With GGA-PBEsol, we obtain for the Sn2S3Se (110) surface in #44 (10.5 Å slab) an ionization energy of 5.9 eV.
With GGA-PBEsol, we obtain for an atomically thin sheet of BiSbSTe2 an ionization energy of 5.2 eV.
With GGA-PBE, we obtain for the (001) surface of Na4SnS4 in P-421c (6.9 Å film) an ionization energy of 5.7 eV.
With WC, we obtain for the (100) surface of In2GaP3 in I-4m2 (4.0 Å film) an ionization energy of 5.2 eV.
With r²SCAN, we obtain for the Na2CoFeF6 (110) surface in #12 (8.9 Å slab) an ionization energy of 4.0 eV.
Calculations on the tetragonal strontium hafnate (100) surface in #140 (5.7 Å slab) with HSE06@PBE yield an ionization energy of 6.5 eV.
Calculations on the t-lanthanum vanadate (110) surface (7.9 Å slab) with HSE06 yield an ionization energy of 8.1 eV.
Calculations on an atomically thin sheet of In6TeS5 with GGA-PBEsol (remark: doubtful) yield an ionization energy of 5.8 eV.
With HSE06, we obtain for neutral antimony on the selenium site (next to 3 Sb) in a sheet of BiSbSe3 (with +1.5% equibiaxial in-plane strain applied to a 35-atom cell) (remark: doubtful) an ionization energy of 6.0 eV.
Calculations on the NaMoO2 (11-20) surface in #166 (5.7 Å slab) with r²SCAN yield an ionization energy of 1.9 eV.
Calculations on an atomically thin sheet of bismuth telluride (Bi2Te3) in #166 (1-layer) with r2SCAN+D4 yield an ionization energy of 5.6 eV. Measurements on Bi2Te3 (R-3m) find an ionisation energy of 5.3 eV (photoemission threshold).
With PBE+D3, we obtain for an atomically thin sheet of antimony selenide (Sb2Se3) in #62 (1-layer) an ionization energy of 5.3 eV. In experiments on Sb2Se3 (orthorhombic, Pbnm setting, Pnma), the ionisation energy is 5.13 eV ((100) face, XPS valence band edge and secondary electron cut-off).